Calculated properties

According to PBEsol, monoclinic Ba2ScBiO2Te3 in Cm has a calculated band-gap energy of 1.6 eV.

According to PBEsol, the (010) surface of YScInN3 in Pmmn (4.7 Å film) has a calculated band-gap energy of 1.5 eV.

According to HSE06, the (110) facet of orthorhombic YZr2Ga in Cmcm (12.5-Å-thick slab) has a calculated band-gap energy of 0.0 eV.

At the HSE12 level, triclinic Bi4Sb2Se9 in P-1 shows a calculated band-gap energy of 0.9 eV.

According to HSE06, the (010) facet of orthorhombic HfNiGe in Pnma (9.6-Å-thick slab) has a calculated band-gap energy of 0.0 eV.

At the r²SCAN level, orthorhombic HfTi2Cu4Si4 in Imm2 shows a calculated band-gap energy of 0.0 eV.

According to HSE06, the (10-10) surface of RhPdO2 in R-3m (3.5 Å film) has a calculated band-gap energy of 0.0 eV. In experiments on bulk RhPdO2 (R-3m), the band gap is 0 eV (metallic, no gap).

According to r2SCAN-L, hcp Li has a calculated band-gap energy of 0.0 eV. Experiment gives Li (bcc, Im-3m) a band gap of 0 eV (a metal, no gap).

At the HSE12 level, orthorhombic TiRh2Sn in Immm shows a calculated band-gap energy of 0.0 eV.

At the HSEsol+SOC level, the (100) facet of orthorhombic Ga2BAs2Sb in Imm2 (5.8-Å-thick slab) shows a calculated band-gap energy of 0.7 eV.

At the HSE06 level, the (100) facet of tetragonal La2Ir2Pt2P3 in I-4m2 (6.1-Å-thick slab) shows a calculated band-gap energy of 0.0 eV.

According to PBEsol+DMFT, the (100) facet of orthorhombic Ti5Te in Cmmm (4.0-Å-thick slab) has a calculated band-gap energy of 0.0 eV.